{"formula": "ZnGeN2", "sg": "P3m1", "xc": "HSEsol", "theoretical band gap [eV]": 0.30, "observed": "ZnGeN2 (Pna21): band gap 3.4 eV (photoluminescence)"}
{"formula": "ordered Al₁.₅Ga₀.₅O₃", "sg": "No. 8", "case": "+1.5% biaxial strain in the (010) plane", "xc": "HSE06@PBE", "theoretical band gap [eV]": 5.23, "observed": "Al1.5Ga0.5O3 (alloy, R-3c): band gap 7.88 eV (film, XPS energy-loss onset)"}
{"formula": "Laves phase CsBi2", "sg": "Fd-3m", "xc": "revPBE+D3(BJ)", "theoretical band gap [eV]": 0.00, "observed": "band gap 0 eV (a metal, no gap)"}
{"formula": "MoTaTe4", "sg": "P-6m2", "case": "+2% biaxial strain in the (0001) plane, other dimensions held", "xc": "rev-vdW-DF2", "theoretical band gap [eV]": 0.00}
{"formula": "Ca1 Cl2 H2 Rb2", "sg": "No. 123", "xc": "PBE+D3(BJ)", "theoretical band gap [eV]": 3.67}
{"formula": "Ni3 Ru1 Si4", "sg": "No. 146", "xc": "r2SCAN+rVV10", "theoretical band gap [eV]": 0.00}
{"formula": "Ga1 In2 Se3", "sg": "No. 164", "case": "on the lattice of In2GaTe3", "xc": "DFT (PBE)", "theoretical band gap [eV]": 0.00}
{"formula": "Hf1 O9 Sr3 Zr2", "sg": "No. 123", "case": "+2% uniaxial strain along [001]", "xc": "HSE06@PBE", "theoretical band gap [eV]": 5.19}
{"formula": "cadmium sulfide", "sg": "No. 160", "xc": "DFT (PBE)", "theoretical band gap [eV]": 1.07, "observed": "CdS (phase not stated): band gap 2.4 eV (bulk crystal)"}
{"formula": "gallium phosphide", "sg": "No. 166", "xc": "HSE06@PBE", "theoretical band gap [eV]": 1.43, "observed": "GaP (phase not stated): band gap 2.26 eV (near room temperature)"}
{"formula": "In1 Pb1 S1", "sg": "No. 166", "case": "at 2 GPa", "xc": "DFT-LDA", "theoretical band gap [eV]": 0.00}
{"formula": "ordered Sn₀.₅Si₀.₅O₂", "sg": "No. 4", "xc": "HSEsol", "theoretical band gap [eV]": 4.21}
{"formula": "α-quartz silica", "sg": "No. 154", "case": "at 3 GPa", "xc": "PBE0+D4", "theoretical band gap [eV]": 8.66, "observed": "SiO2 (hexagonal, P3121) at ambient pressure: band gap 8.9 eV (direct)"}
{"formula": "Ag5PS4Cl2", "sg": "Amm2", "case": "+2.25% shear strain between [001] and [100]", "xc": "PBE0@PBE", "theoretical band gap [eV]": 3.33, "observed": "unstrained Ag5PS4Cl2 (Amm2): optical gap 2.71 eV (at room temperature, by diffuse reflectance)"}
{"formula": "CdI2", "case": "sheet, -2% biaxial strain in its plane", "xc": "GLLB-SC", "theoretical band gap [eV]": 3.71}
{"formula": "Ge2 N4 Sn1", "sg": "No. 6", "xc": "DFT (r2SCAN)", "theoretical band gap [eV]": 1.54}
{"formula": "AuIn", "sg": "Cmmm", "xc": "PBE+D3", "theoretical band gap [eV]": 0.00, "observed": "AuIn (phase not stated): band gap 0 eV (a metal, no gap)"}
{"formula": "Cr2 Re1 W1 Zr2", "sg": "No. 12", "xc": "WC", "theoretical band gap [eV]": 0.00}
{"formula": "tin(IV) iodide", "sg": "No. 215", "xc": "HSE06@PBE", "theoretical band gap [eV]": 1.78, "observed": "SnI4 (Pa-3): optical gap 2.6 eV (film, UV-vis absorption)"}
{"formula": "cobalt chromite", "sg": "No. 216", "case": "-1.5% biaxial strain in the (111) plane", "xc": "DFT (PBE)", "theoretical band gap [eV]": 0.16, "observed": "unstrained CoCr2O4 (Fd-3m): band gap 2.5 eV (single crystal, 10 K, optical conductivity onset from reflectivity)"}
{"formula": "BST50", "sg": "No. 123", "xc": "DFT (PBEsol)", "theoretical band gap [eV]": 1.80, "observed": "Ba0.5Sr0.5TiO3 (alloy, Pm-3m): optical gap 3.05 eV (film, spin-coated at 5500 rpm on Si, annealed at 850 C, Tauc plot from reflectance)"}
{"formula": "sulfur diiodide", "sg": "No. 136", "case": "on the lattice of SeI2", "xc": "DFT-LDA", "theoretical band gap [eV]": 0.72}
{"formula": "L10 titanium aluminide", "xc": "PBEsol+SOC", "theoretical band gap [eV]": 0.00, "observed": "TiAl (phase not stated): band gap 0 eV (metallic, no gap)"}
{"formula": "silver selenide", "sg": "No. 224", "case": "at 1 GPa", "xc": "PBEsol+D3(BJ)", "theoretical band gap [eV]": 1.56, "observed": "Ag2Se (phase not stated) at ambient pressure: band gap 0.15 eV (298 K, direct)"}
{"formula": "Hf1 Si2 Ta1", "sg": "No. 166", "case": "+2% uniaxial strain along [11-20]", "xc": "DFT (PBEsol)", "theoretical band gap [eV]": 0.00}
{"formula": "O5 Ta1 V1", "sg": "No. 25", "xc": "HSEsol", "theoretical band gap [eV]": 2.18}
{"formula": "Cl1 Cs1 O3", "sg": "No. 31", "case": "+1.5% biaxial strain in the (100) plane", "xc": "HSE06@PBE", "theoretical band gap [eV]": 7.01}
{"formula": "t-hafnium oxide", "case": "+3% biaxial strain in the (110) plane", "xc": "TASK", "theoretical band gap [eV]": 5.88, "observed": "unstrained HfO2 (phase not stated): band gap 5.5 eV (approximate)"}
{"formula": "Ge3 N8 Zr3", "sg": "No. 146", "xc": "HSE06@PBE", "theoretical band gap [eV]": 3.40}
{"formula": "manganese diselenide", "sg": "No. 205", "xc": "hybrid DFT (HSE06)", "theoretical band gap [eV]": 0.00}
{"formula": "rock-salt lithium chloride", "xc": "DFT (PBEsol)", "theoretical band gap [eV]": 6.35, "observed": "band gap 9.4 eV (NaCl structure)"}
{"formula": "N5 Nb1 Ti4", "sg": "No. 139", "xc": "optB88-vdW", "theoretical band gap [eV]": 0.00}